crystal  space group  case  method  remark  result  observed
fluorite-type Al2Cu  -  -  DFT-PBEsol  -  density of states N(E) averaged over approximately EF ± 0.2 eV 0.281 states/eV per atom; average electron speed at the Fermi level 11.43 10⁵ m/s; G_VRH 58.70 GPa; aggregate Young's modulus Y (VRH) 148.1 GPa; elastic tensor component C11 170.2 GPa; elastic tensor component C12 70.03 GPa  Al2Cu (I4/mcm): shear modulus = 41.4 GPa (4.2 K, ultrasonic pulse-echo); Al2Cu (theta phase, I4/mcm): Young's modulus = 109.9 GPa (4.2 K, pulse-echo-overlap ultrasound)
LaPd2Ge2  I4/mmm  -  DFT (r2SCAN)  without LO-TO splitting  highest phonon wavenumber at q = 0 (without LO–TO splitting) 218 cm^-1  -
MgGeSi2O7  C2  -  DFT-PBEsol  -  effective mass of electrons 0.44 mₑ  -
ordered Na0.25Li0.75H2N  C2  at 4.5 GPa  DFT-PBEsol  without LO-TO splitting  highest phonon wavenumber at q = 0 (without LO–TO splitting) 3413 cm^-1  -
CeAu4Si2  Cmmm  +1.5% equibiaxial strain in (100)  SevenNet-l3i5 (machine-learned potential)  -  energy difference ΔE with respect to the unstrained lattice 2.578 meV per atom; half-trace of the in-plane stress tensor (compression negative) 1.422 GPa  -
FeCoPd4  Pnma  -  DFT-PBE  -  magnetic moment per atom 1.03 Bohr magnetons per atom  -
ordered Ta0.25Nb0.75N  Pmm2  uniaxially strained by -1.5% along [010]  DFT-PBE  -  length of lattice vector a 2.919 Å; lattice constant b 2.869 Å; c-axis lattice parameter 10.35 Å; density 9.878 g/cc; average nearest-neighbor distance ⟨dNN⟩ 2.215 Å; shortest Ta–neighbor distance in the first coordination shell 2.209 Å  -
TiS2  -  isolated sheet  DFT-PBE  -  mean 2D Young's modulus 73.92 N/m  -